Calculated properties

tungsten molybdenum vanadium telluride (W$_{2}$MoVTe$_{8}$) [P3m1], +1.5% biaxial strain parallel to (0001) / r²SCAN+rVV10 / magnetization M 0.08 Bohr magnetons per atom
indium gallium nitride (In$_{6}$Ga$_{2}$N) [Fm$\bar{3}$m], cell parameters taken from Sc$_{6}$Ga$_{2}$N / revTPSS (remark: doubtful) / DOS within ~0.2 eV of E$_{F}$ 0.299 states/eV per atom
hafnium platinum nickel silicide (Hf$_{2}$PtNiSi$_{2}$) [R3m] / DFT-LDA / volume per atom 16.7 Å3/atom
Sc$_{2}$PBi [P6$_{3}$/mmc] / DFT (r2SCAN) / DOS within ~0.2 eV of E$_{F}$ 0.426 states/eV per atom / Hill shear modulus 39.29 GPa / E$_{Hill}$ 101.2 GPa / c$_{11}$ 111.1 GPa / c$_{12}$ 46.99 GPa / c$_{13}$ 71.74 GPa
C$_{10}$H$_{6}$Te$_{2}$ [P$\bar{1}$] / r²SCAN+D3(BJ) / volume per atom 12.6 Å3/atom [observed: volume = 13.11 Å³/atom (298 K, diffraction)]
C$_{3}$H$_{6}$NSb [C2/c], P = 2 GPa / BEEF-vdW / computed smallest direct gap 3.483 eV
silver tin titanium telluride (Ag$_{2}$SnTiTe$_{4}$) [Fmm2] / DFT (PBEsol) / E$_{form}$ -0.18 eV atom⁻¹
Pb$_{4}$S$_{2}$SeTe [I$\bar{4}$2m] / DFT (r2SCAN) / volume per atom 39.6 Å3/atom
intermetallic UAgCu$_{4}$ [F$\bar{4}$3m] / HISS (remark: not the ground state) / magnetization M 0.31 Bohr magnetons per atom
Sc$_{4}$AsTe$_{4}$ [I4/m] / MS1 / computed E$_{g}$ 0.00 eV
LaY2RhPd2Al3 [Amm2] / DFT (r2SCAN) / DOS within ~0.2 eV of E$_{F}$ 0.661 states/eV per atom
iron aluminum germanide (FeAlGe) [Pnma] / DFT (PBEsol) / DOS within ~0.4 eV of E$_{F}$ 0.284 states/eV per atom / electron spin polarization in an energy window around E$_{F}$ 29.96 % / Hill shear modulus 82.08 GPa / E$_{Hill}$ 208.8 GPa / max. atomic spin moment m$_{s}$ 1.135 μ_B / energy difference ΔE with respect to the P4/nmm phase 86.99 meV per atom